Calculated properties

DFT (PBEsol) run on ordered Ta0.5Nb0.5N in Imm2, -2% biaxial strain in the (001) plane finished: lattice constant a = 2.830 Å, lattice constant b = 2.831 Å, lattice constant c = 10.32 Å, density = 12.13 g/cm³, mean distance to the nearest neighbour = 2.175 Å, shortest distance from N to its first shell of neighbours = 2.170 Å
HSE06+D3 run on C16H28N2O2Zn in C2 finished: lattice constant a = 21.27 Å, lattice constant b = 5.651 Å, lattice constant c = 17.42 Å, density = 1.367 g/cm³, mean distance to the nearest neighbour = 1.141 Å, β of the conventional cell = 126.7 °; vs measured: a = 21.57, b = 5.671, c = 17.928 Å (single crystal, 110 K, single-crystal X-ray diffraction, on the paper's own axes)
HSE06+D3 run on C2HgN2Se2 in C2/m, at 1 GPa finished: lattice constant a = 11.11 Å, lattice constant b = 4.049 Å, lattice constant c = 6.597 Å, density = 4.610 g/cm³, mean distance to the nearest neighbour = 1.539 Å, shortest distance from C to its first shell of neighbours = 1.164 Å
r2SCAN meta-GGA run on Ag2Zn5Al in Pbam finished: lattice constant a = 5.654 Å, lattice constant b = 10.90 Å, lattice constant c = 3.933 Å, density = 7.807 g/cm³, mean distance to the nearest neighbour = 2.718 Å, shortest distance from Zn to its first shell of neighbours = 2.713 Å
r2SCAN meta-GGA run on Al4Ni in I4/m, -2.4% biaxial strain in the (001) plane finished: lattice constant a = 5.953 Å, lattice constant c = 3.904 Å, density = 4.000 g/cm³, mean distance to the nearest neighbour = 2.617 Å, shortest distance from Al to its first shell of neighbours = 2.617 Å, longest distance from Al to its first shell of neighbours = 2.746 Å
HSE06+D3 run on C12H12O4 in C2/m, at 4.5 GPa finished: lattice constant a = 11.95 Å, lattice constant b = 5.832 Å, lattice constant c = 5.902 Å, density = 1.779 g/cm³, mean distance to the nearest neighbour = 1.145 Å
HSE06 hybrid DFT run on Al2SnSe in I-42d, at 4 GPa finished: lattice constant a = 5.834 Å, lattice constant c = 11.81 Å, density = 4.157 g/cm³, mean distance to the nearest neighbour = 2.517 Å, mean distance from the Sn site to its 4 nearest neighbours = 2.577 Å
r²SCAN+D3(BJ) run on Nb2PtS4Se2 in C2/m, +1.2% biaxial strain in the (010) plane finished: lattice constant a = 12.32 Å, lattice constant b = 3.298 Å, lattice constant c = 10.06 Å, density = 5.984 g/cm³, mean distance to the nearest neighbour = 2.429 Å, shortest distance from S to its first shell of neighbours = 2.328 Å